Simulation summary

When AuIn2 (Fm-3m) is measured, the band gap is 0 eV (a metal, no gap). AuIn2 [I4/mcm, no. 140] was studied in HSE03, where its calculated energy band gap equals 0.00 eV.
Neutral H_i in Ni8Si [I4/mmm, no. 139] (supercell of 27 atoms) was studied in r2SCAN+rVV10, where its DOS near E_F (about ±0.4 eV) equals 0.919 states/eV per atom, its spin polarisation of the electronic states near the Fermi level equals -54.85 %, its net spin magnetization integrated over the cell equals 10.97 Bohr magnetons and its highest spin magnetic moment among all atomic sites equals 0.565 Bohr magnetons.
Within SG4, In2Ga4PSb5 [P3m1] is found to have a calculated electronic gap between occupied and empty levels of 0.000 eV.
ordered In0.25Ga0.75Se [P2/m, no. 10] was studied in r2SCAN+D3(BJ), where its cell volume per atom equals 25.9 A^3/atom.